First-principles data

tetragonal ZrTiCu [P4/mmm] | SevenNet-l3i5 (machine-learned potential) | polycrystalline shear modulus in the Voigt-Reuss-Hill approximation 33.95 GPa | E_Hill 92.93 GPa | elastic modulus C11 150.3 GPa | elastic modulus C12 93.51 GPa | elastic modulus C13 106.7 GPa | elastic modulus C33 145.7 GPa
monoclinic CsRb3Br8 [Cm] | r2SCAN+SOC | enthalpy of mixing ΔH_mix from the C2/m end members CsBr2 and RbBr2 2.791 meV atom⁻¹
FrTl2TaO4 [I-42m] | r2SCAN | harmonic average of the effective mass of holes over crystal directions 0.820 m_e
rosiaite-type MnSb2O6 | LDA | magnetic moment per atom 0.6 μB per atom; vs experimental value: saturation moment per atom 0.5444 μB (powder, in a saturating field, 2.4 K, pulsed-field magnetisation up to 25 T)
hexagonal Ca3Al4Zn2 [P-62m] | HISS (remark: doubtful) | density of states N(E) averaged over approximately EF ± 0.2 eV 0.337 states/eV per atom
Ag2HgSiS2Se2 [Fmm2] | r2SCAN | harmonic average of the effective mass of holes over crystal directions 0.682 m_e
tetragonal Hf3ZrC2N2 [P4mm] | HSE06 | calculated bandgap 0.0 eV
rhombohedral TaMoCN [R3m] | PET-OMAD-S (machine-learned potential) | polycrystalline shear modulus in the Voigt-Reuss-Hill approximation 116.1 GPa | E_Hill 307.1 GPa | elastic modulus C11 467.8 GPa | elastic modulus C12 229.4 GPa | elastic modulus C13 196.4 GPa | elastic modulus C33 422.6 GPa
monoclinic Ti4C3 [C2/m] | r2SCAN | electrical resistivity at 300 K 29 μΩ-cm
orthorhombic Sr2Ru4Si2AsP [Amm2], -3% uniaxial strain along [010] | r2SCAN | V/N 18 Å^3/atom
rhombohedral Ba2Ni2In [R-3m], at 4 GPa | PBEsol | dilatation ΔV/V -15.71 %
trigonal LiSrCuF6 [P312], +1.5% uniaxial strain along [1-100] | HSE06 | magnetic moment per atom 0.2 μB per atom
CsCl-type FeSi, at 3 GPa | AM05 | V/N 10 Å^3/atom
NbAl7 [Fm-3m] | HSE06 | calculated bandgap 0.0 eV
trigonal Li2SrTe2 [P-3m1] | PET-OMat-S (machine-learned potential) | elastic modulus C44 20.10 GPa | VRH Poisson's ratio 0.228 | speed of sound (longitudinal, polycrystalline) 3.633 km/s | transverse wave speed cT in a polycrystalline solid 2.157 km/s | Debye temperature ΘD from the average sound velocity 231.3 K
monoclinic VBiO5 [C2/c] | r2SCAN | lowest zone-center optical phonon frequency (negative if imaginary) 33.94 cm⁻¹ | orientationally averaged electronic relative permittivity εr,∞ 4.607 | static refractive index n(0) averaged over directions 2.146
B19 VPt | PBEsol | electron-phonon interaction constant lambda 0.457 | electronic MFP λe (T = 300 K) 5.049 nm
hexagonal HfMoSe2Te2 [P-6m2] | HSE06 (remark: doubtful: it includes the strain energy of another functional's geometry) | formation enthalpy -0.6 eV per atom
In2Ga2Se3Te [Cm], +2% biaxial strain in the (100) plane | optB86b-vdW | calculated lowest direct band-gap energy E_dir 0.253 eV
trigonal Li2Nb2Se3S [P3m1], +3% uniaxial strain along [11-20] | PBEsol | calculated bandgap 0.6 eV
orthorhombic VNi5 [Cmmm] | r2SCAN | formation enthalpy -0.1 eV per atom
rhombohedral Cu2Zn3 [R-3m] | MS-B86bl | density of states N(E) averaged over approximately EF ± 0.2 eV 0.205 states/eV per atom
cubic BaFeO3 [Pm-3m] | r2SCAN | V/N 12 Å^3/atom; vs experimental value: BaFeO3 (R3m): volume 13.08 Å³/atom (293 K, diffraction)
tetragonal Ti3Au [P4/mmm] | PBEsol | V/N 17 Å^3/atom; vs experimental value: Ti3Au (Pm-3m): volume 17.83 Å³/atom (diffraction)